EAM (force field) predicts that PtCo5Al6 [Cmmm] (under 4 GPa pressure) has an atomic volume of 12.9 Å³/atom. evGW@r2SCAN predicts that B-Ta2O5 [C2/c] (-3% uniaxial strain along [100]) has a computed minimum direct band gap of 5.713 eV. In experiments on unstrained Ta2O5 (Amm2), the band gap is 4.0 eV (powder, diffuse reflectance). HSE06 predicts that AgBC4PN3 [R3m] (+1.2% uniaxial strain along [11-20]) (remark: doubtful) has a reciprocal of the direction-averaged inverse hole effective mass of 2.620 m_e. r²SCAN predicts that CuAlTe2 [P42/m] has a C13 of 2.98 GPa, a C33 of 30.53 GPa, a C44 of 2.47 GPa and a Poisson's ratio (Voigt–Reuss–Hill average) of 0.281.